With r²SCAN+rVV10, we obtain for Sc3CNCl2 [R3m] a formation energy per atom of -1.93 eV per atom. With HSE06, we obtain for calcium carbodiimide (CaCN2) [R-3m] a volume per atom of 14.6 Å³ per atom. Experimentally, it has a volume of 14.54 Å³/atom (diffraction). With HSEsol, we obtain for MgZnBe4N4 [P-3m1] a formation energy per atom of -0.98 eV per atom. With rev-vdW-DF2, we obtain for tetraiodogermane (GeI4) [I-43m] a ρ of 3.93 g/cm3 and an energy relative to competing phases of 48 meV/atom. In the lab, GeI4 (Pa-3) shows a density of 4.3 g/cm³.